First-principles data

In the lab, PtSb2 (Pa-3) shows a band gap of 0.1 eV. With LAK, we obtain for pyrite-type platinum diantimonide a computed bandgap energy of 0.0 eV.
With HSE06, corrected for spin-orbit coupling, we obtain for antifluorite potassium telluride a computed bandgap energy of 2.7 eV.
With r²SCAN+D4, we obtain for vacancy-ordered double perovskite cesium hexabromostannate a computed bandgap energy of 1.8 eV.
As measured, RbSn2Br5 (I4/mcm) has an optical gap of 3.08 eV (powder, 295 K, diffuse reflectance). With r²SCAN+rVV10, corrected for spin-orbit coupling, we obtain for RbSn2Br5 (space group I4/mcm) a computed bandgap energy of 2.5 eV.